First-principles data

Formula	Symmetry	System	Theory	Remark	Highest optical phonon frequency at Γ [cm^-1]	measured
WGa2	R-3m	-	PBEsol	without LO-TO splitting	333	-
MgSe2	R-3m	-	HSE06	without LO-TO splitting	298	-
B8 barium oxide	-	-	PBEsol+D3(BJ)+SOC	without LO-TO splitting	442	BaO (Fm-3m): highest zone-centre phonon 146 cm⁻¹ (infrared TO mode)
LuH2Cl	R-3m	-	r2SCAN+D3(BJ)	without LO-TO splitting	1387	-
TiMoNi	Fmmm	-	PBEsol	without LO-TO splitting	357	-
Li3POSe3	Cm	-	PBEsol	without LO-TO splitting	892	-
WAlO4	Cmmm	(001) biaxial strain, ε∥ = +2%, ε⊥ = 0	PBEsol	without LO-TO splitting	811	-
Hf2ZrAl	P4/mmm	-	MACE-MPA-0 (machine-learned potential)	without LO-TO splitting	205	-
Sn2O3	P21/c	-0.75% biaxial strain in the (001) plane	r²SCAN	without LO-TO splitting	652	-
AuGaO2	P63/mmc	-	HSE06	without LO-TO splitting	722	-
Sn5C4Ge	I-4	-	r²SCAN	without LO-TO splitting	600	-
Ba3Lu2O7	I4/mmm	at a pressure of 6 GPa	r²SCAN	without LO-TO splitting	589	-
AlBP2	P-4m2	-	PET-MAD-S 1.6 (machine-learned potential)	without LO-TO splitting	683	-
Hg4MgS4Se	R3m	-	r²SCAN	without LO-TO splitting	357	-
TaZr2Ge6	C222	-	PBEsol	without LO-TO splitting	258	-
RbSrCO3F	P-6m2	(10-10) biaxial strain, ε = -1%	PBEsol	without LO-TO splitting	1439	-